Computed values

At the PBE+U level, KNa7Ni2O6 (C2/m) shows a mean atomic volume of 15.9 Å³ per atom. At the PBEsol level, Cd<sub>2</sub>SeS (P-4m2, No. 115) (+1.5% biaxial strain in the (001) plane, other dimensions held) shows a strain energy of 3.632 meV/atom and a mean biaxial stress (tension positive) of 1.691 GPa. At the PBEsol level, BaSrMo<sub>2</sub>O<sub>6</sub> (P4/mmm, No. 123) (+2% biaxial strain in the (110) plane, other dimensions held) shows a mean biaxial stress (tension positive) of 8.290 GPa. When NbGe2 (P6222) is measured, the formation enthalpy is -20.8 kcal/mol (298 K). According to PBEsol, NbGe<sub>2</sub> (Cmcm, No. 63) (remark: doubtful: it includes the strain energy of another functional's geometry) has a formation energy per atom of -0.26 eV atom⁻¹. When unstrained YNi2Al3 (HoNi2.6Ga2.4 type, P6/mmm) is measured, a = 9.02, c = 4.07 Å. At the PBEsol level, YNi2Al3 (P6/mmm) (-1.5% biaxial strain in the (11-20) plane) shows a unit-cell parameter a of 8.862 angstrom, a cell length c of 3.974 angstrom, a crystal density of 5.227 g/cm3, an average nearest-neighbor distance of 2.527 angstrom, a shortest Ni–neighbor distance in the first coordination shell of 2.429 angstrom and a longest Ni–X distance (X = first-shell neighbor) of 2.484 angstrom. According to PET-MAD-S 1.6 (machine-learned potential), ScGaTe2H2 (Pmm2) has a mean atomic volume of 18.6 Å³ per atom. According to LDA, Ag2InSb (Pmma) has a mean atomic volume of 22.1 Å³ per atom. According to PBEsol, TlAlSe<sub>2</sub> (I4/mcm, No. 140) (+1.5% biaxial strain in the (100) plane) has a mean atomic volume of 25.7 Å³ per atom. As measured, Ru2Ge3 (P-4c2) has a band gap of 0.34 eV (tetragonal high-temperature phase, high-temperature phase, gap derived from resistivity, resistivity vs temperature). At the HSE06@PBE level, Ru<sub>2</sub>Ge<sub>3</sub> (P-4c2, No. 116) shows a calculated lowest direct bandgap of 0.815 eV. According to LDA, ZrV<sub>2</sub>IrSi<sub>4</sub> (Pm, No. 6) (remark: doubtful: it includes the strain energy of another functional's geometry) has a formation energy per atom of -0.50 eV atom⁻¹. According to LDA, BiSbSe<sub>2</sub>Te (R3m, No. 160) (+2.4% biaxial strain in the (0001) plane) has a strain energy of 8.242 meV/atom and a mean biaxial stress (tension positive) of 1.902 GPa. According to PET-MAD-S 1.6 (machine-learned potential), SrGeN<sub>2</sub> (P4/nmm, No. 129) has a mean atomic volume of 13.9 Å³ per atom. At the r2SCAN level, SnSi<sub>2</sub>CGe<sub>2</sub> (Imm2, No. 44) shows a formation energy per atom of 0.17 eV atom⁻¹. According to PBE, PtNiAl<sub>3</sub> (P3m1, No. 156) (+2% biaxial strain in the (0001) plane) has a unit-cell parameter a of 4.234 angstrom, a cell length c of 5.029 angstrom, a crystal density of 7.119 g/cm3, an average nearest-neighbor distance of 2.489 angstrom, a shortest Pt–neighbor distance in the first coordination shell of 2.498 angstrom and a longest Pt–X distance (X = first-shell neighbor) of 2.887 angstrom. At the GLLB-SC level, OsSb2 (Pnnm) shows a reciprocal of the direction-averaged inverse hole effective mass of 0.365 m_e. At the r2SCAN level, Sr<sub>2</sub>OF<sub>2</sub> (Cmmm, No. 65) shows a crystal density of 4.490 g/cm3, an average nearest-neighbor distance of 2.470 angstrom, a unit-cell parameter a of 3.910 angstrom, a length of lattice vector b of 13.48 angstrom, a cell length c of 3.217 angstrom and an average of the 12 shortest interatomic distances from the F site of 2.888 angstrom. At the PBE level, V8N5 (Cmmm) shows a formation energy per atom of -0.94 eV atom⁻¹. According to PBE, Ba<sub>3</sub>HfTi<sub>2</sub>O<sub>9</sub> (Pmm2, No. 25) (+1.2% biaxial strain in the (100) plane) has a strain energy of 2.752 meV/atom and a mean biaxial stress (tension positive) of 2.832 GPa. At the MACE-MPA-0 (machine-learned potential) level, HfTaN (Pm, No. 6) (Pm order with 50% unlike pairs) shows a formation energy per atom of -1.10 eV atom⁻¹. According to r2SCAN, pyrochlore Bi<sub>2</sub>Ru<sub>2</sub>O<sub>7</sub> (-1.5% biaxial strain in the (110) plane) has a calculated electronic band gap of 0.00 eV. When NiI2 (R-3m) is measured, the ordered moment is 1.6 μB (for Ni, 4.2 K, neutron diffraction). At the LDA level, CdCl2-type NiI<sub>2</sub> (R-3m, No. 166) (remark: not the ground state) shows a maximum site-projected spin moment of 0.728 μ_B. At the PBEsol level, rock-salt CsCl (Fm-3m, No. 225) shows an average electron effective mass of 0.40 m_e. At the PBE level, YTiZr<sub>2</sub> (P3m1, No. 156) (-0.5% biaxial strain in the (0001) plane) shows a unit-cell parameter a of 3.241 angstrom, a cell length c of 31.10 angstrom, a crystal density of 5.620 g/cm3, an average nearest-neighbor distance of 3.077 angstrom, a shortest Zr–neighbor distance in the first coordination shell of 2.981 angstrom and a longest Zr–X distance (X = first-shell neighbor) of 3.440 angstrom. At the PBE+D3 level, LaCuSTe (P2<sub>1</sub>/c, No. 14) (+0.75% biaxial strain in the (010) plane) shows a reciprocal of the direction-averaged inverse hole effective mass of 0.328 m_e, a strain energy of 0.955 meV/atom and a mean biaxial stress (tension positive) of 0.868 GPa.